First-principles data

- ZrGeSiN4 (Imma): GGA-PBEsol volume 11 Å³ per atom
- Be4Zn3CdSe8 (P1): MACE-MPA-0 (machine-learned potential) formation energy -0.7 eV per atom
- YCuAs (P-6m2): GGA-PBEsol formation energy -0.9 eV per atom
- MgCd2HgSSe3 (Pm): HSE formation energy -0.8 eV per atom
- In2Ga2PSb3 (Cm): r²SCAN+D3(BJ) formation energy -0.2 eV per atom
- calcium trisulfide (Aea2): ωB97X theoretical smallest direct gap 6.834 eV
- Zr3SnH (Pm-3m): BEEF-vdW density of states within about 0.2 eV of the Fermi level 1.131 states/eV per atom
- rhombohedral perovskite BiAlO3: HSE lattice constant a 5.366 Å, lattice constant c 13.38 Å, density 8.479 g/cm³, mean distance to the nearest neighbour 1.943 Å, mean distance from Al to its 6 nearest neighbours 1.925 Å; vs experimental value: a = 5.375, c = 13.391 Å (powder), density 8.201 g/cm³ (perovskite, from unit-cell volume)